First-principles data

AgGdS2 (R-3m)
functional: DFT-PBE
mean atomic volume: 21.9 A^3/atom
observed: AgGdS2 (P21): volume 22.65 Å³/atom (diffraction)

ordered RuSe0.5S1.5 (P2_1)
functional: r2SCAN+rVV10
mean atomic volume: 15.5 A^3/atom

FeSbAs (P2/m)
functional: DFT-r2SCAN
mean atomic volume: 18.7 A^3/atom

PdPtS2 (P-4m2)
functional: DFT-r2SCAN
mean atomic volume: 18.8 A^3/atom